DFT results

| Compound | Space group | Case | Functional | Remark | Theoretical electronic band gap [eV] | experiment |
|---|---|---|---|---|---|---|
| ordered Sn0.8Ge0.2Te | #139 | uniaxial strain ∥ [001]: +1.5% | r2SCAN meta-GGA | - | 0.2 | - |
| hexagonal Sb2Te | P-3m1 | - | DFT-LDA | - | 0.0 | - |
| AgAu2AsS4 | #31 | - | HSE06 hybrid DFT | - | 1.7 | - |
| Ga2Te5 | I4/m | - | optB88-vdW | - | 1.0 | Ga2Te5 (I4/m): smallest direct gap 1.36 eV (film, optical absorption corrected for scattering) |
| Sn3Zn2Te5 | #166 | in the unit cell of Pb3Zn2Te5 | WC | - | 0.0 | - |
| YPd6Sb | #123 | uniaxial strain ∥ [001]: +2.4% | HSE06 hybrid DFT | - | 0.0 | - |
| spinel ZnGa2O4 | #227 | - | evGW0@r2SCAN | - | 4.9 | - |
| Ca3PdGa3Ge2 | #189 | +3% biaxial strain in (0001), no Poisson relaxation | v2-sregTM | - | 0.0 | - |
| C8H10N14O4 | P-1 | -1% biaxial strain in the (001) plane | PBEsol0 | - | 3.8 | - |
| In6CN2 | C2/m | on the lattice of Sc6CN2 | HSE06 hybrid DFT | - | 0.0 | - |
| Ti5Al2C3 MAX phase | - | (11-20)-plane biaxial strain: +2% | HSE06 hybrid DFT | - | 0.0 | - |
| CdGa4Sb4Se | #8 | - | B3LYP | - | 0.9 | - |
| Nb2Ti3V4 | #164 | (0001)-plane biaxial strain: +1% | r2SCAN+SOC | - | 0.0 | - |
| C2H12Ga2N2 | P21/c | at 8 GPa | DSH | - | 6.7 | - |
| Sr2Ti2SnO8 | #12 | - | HSE06 hybrid DFT | - | 4.6 | - |
| Nb2Mo5 | #139 | uniaxial strain ∥ [110]: +0.8% | DFT (PBEsol) | - | 0.0 | - |
| In2GaAl2BAs6 | #1 | Cm configuration, 50% heteroatomic pairs | PBE0 | - | 1.3 | - |
| LaYSbBi | #160 | uniaxial strain ∥ [11-20]: +2% | r2SCAN meta-GGA | - | 0.0 | - |
| SrCd2Pt | #63 | - | DFT-LDA | - | 0.0 | - |
| WRu2Ni | #123 | - | HSE12 | - | 0.0 | - |
| CrHfF6 | #139 | under an applied pressure of 9 GPa | HSE06 hybrid DFT | doubtful | 2.9 | - |
| Au2TlInS4 | P2221 | - | r2SCAN meta-GGA | doubtful: so small a gap may close between the k-points | 0.1 | - |
| C14H14N4O6 | #2 | under an applied pressure of 1.5 GPa | HSE06+D3(BJ) | - | 3.5 | - |
| ordered Zr0.8Ti0.2Mg | #123 | - | AM05 | - | 0.0 | - |
| Ti3C2Si | P63/mmc | +0.75% shear strain between [11-20] and [0001] | HSE06 hybrid DFT | - | 0.0 | unstrained Ti3C2Si (P63/mmc): band gap 0 eV (a metal, no gap) |
| Tl2HfCl4Br2 | #12 | - | r2SCAN0 | - | 5.7 | - |
| ZnGaSnBi3 | Imm2 | +4.5% shear strain between [001] and [100] | r2SCAN meta-GGA | - | 0.0 | - |
| Cs2LiRhF6 | #225 | - | TPSSh | - | 3.5 | - |
| NTe | #63 | P21/c symmetry prior to optimization | HSE06 hybrid DFT | - | 0.0 | - |
| ordered Ti1.5Zr0.5BiP | #187 | under an applied pressure of 5 GPa | HSE12s+SOC | - | 0.0 | - |
| Cu2ZnGaTe4 | I-4 | - | HSEsol | - | 0.0 | - |
| PbCd2ZnSe4 | Pm | - | GW (G₀W₀@r2SCAN) | - | 1.4 | - |